HgZnTe$_2$ (mercury zinc telluride) in P-4m2 / r2SCAN / mean atomic volume 32 Å³ per atom
SiP (silicon phosphide) in P-3m1, (0001)-plane biaxial strain: +0.5% / r²SCAN+D3(BJ) / mean atomic volume 21 Å³ per atom; vs experiment: unstrained SiP (Cmc21): volume = 20.64 Å³/atom (293 K, diffraction)
NaSr$_2$AsO in P4/mmm / LDA / mean atomic volume 21 Å³ per atom
Ga2SiSe in I-42d, +1% biaxial strain in the (100) plane / r2SCAN / mean atomic volume 23 Å³ per atom
NiSnF$_6$ (nickel tin fluoride) in R-3, P = 2.5 GPa / r²SCAN+rVV10 / mean atomic volume 12 Å³ per atom; vs experiment: NiSnF6 (R-3) at ambient pressure: volume = 13.18 Å³/atom (diffraction)
LuAlO$_3$ (LuAP) in R3c / r2SCAN / mean atomic volume 10 Å³ per atom
F (fluorine) in Fmmm, P = 3 GPa / SevenNet-l3i5+D3(BJ) (machine-learned potential) / mean atomic volume 10 Å³ per atom
BaCu$_3$O$_4$ (barium copper oxide) in Cmmm, +3% [001] uniaxial strain / CHGNet 0.3.0 (machine-learned potential) / mean atomic volume 16 Å³ per atom; vs experiment: unstrained BaCu3O4 (Cmmm): volume = 14.80 Å³/atom (diffraction)